Computed values

B3 magnesium telluride, ε_[001] = -2.4%, uniaxial | PBEsol on HSE06 bands + spin-orbit coupling | direction-averaged μe at 300 K 440.6 cm²/(V s) | electron mobility μe in the loading direction at T = 300 K 436.6 cm²/(V s) | average electron mobility perpendicular to the stress at 300 K 442.5 cm²/(V s) | one-third of the trace of the hole mobility tensor at 300 K 38.94 cm²/(V s) | hole mobility parallel to the applied stress at 300 K 47.63 cm²/(V s) | average μh normal to the stress axis at 300 K 34.59 cm²/(V s)
Mn2FeZn [P4/mmm] | DFT-HSE06 (remark: doubtful: it relaxed to a cell whose proportions differ from the given one's by over 8%) | average DOS within approximately ±0.2 eV of the Fermi level 0.264 states/eV per atom | spin polarization P close to the Fermi level -1.57 % | largest local magnetic moment (spin contribution) 4.134 μB
Co4N [Pm-3m], +2.4% biaxial strain in the (001) plane | rVV10 | average DOS within approximately ±0.2 eV of the Fermi level 1.353 states/eV per atom | spin polarization P close to the Fermi level -80.00 % | largest local magnetic moment (spin contribution) 1.943 μB | energy difference ΔE with respect to the unstrained lattice 13.54 meV/atom | ⟨σ∥⟩ (tension positive) 8.553 GPa; vs experiment: Co4N (Pm-3m): ordered moment = 1.75 μB (film, for Co, 17 K, polarised neutron reflectivity at 0.5 T)
C1 N3 Zr4 [No. 166], shear strain of +3% between the [0001] and [1-100] directions | DFT-PBEsol | average DOS within approximately ±0.2 eV of the Fermi level 0.295 states/eV per atom | energy difference ΔE with respect to the unstrained lattice 6.375 meV/atom | τ_shear 5.665 GPa
AuAg2Zn [P4/mmm] | DFT-HSE06 | θD^el 213.5 K
In2 Ni1 [No. 225] | SevenNet-0 (machine-learned potential) | bulk elastic modulus 74 GPa
Cd2 Pt1 [No. 63], fixed PtAg2 cell | DFT-PBEsol | EPC constant λ 0.206 | mean free path of electrons at 300 K 22.23 nm
Ga1 In2 Se1 Te2 [No. 164], +1.5% biaxial strain parallel to (11-20) | optPBE-vdW | cell volume per atom 28.8 Å^3/atom
C1 Pb1 Si4 [No. 44], ε_[010] = -2.4%, uniaxial | PET-OMat-S (machine-learned potential) | lowest optical-branch frequency at the BZ center (negative for an imaginary mode) 74.15 cm⁻¹
Al4 As4 Cd1 Se1 [No. 160] | PET-OMat-S (machine-learned potential) (remark: without LO-TO splitting) | highest optical phonon frequency at Γ 379 cm⁻¹
zinc-blende InP [F-43m] | HSEsol (remark: without LO-TO splitting) | highest optical phonon frequency at Γ 309 cm⁻¹; vs experiment: highest zone-centre phonon = 305 cm⁻¹ (zinc blende, single crystal, 300 K, Raman scattering)
Cu2ZrS3 [C2/m] | PET-OMAD-S (machine-learned potential) | enthalpy of formation -0.93 eV/atom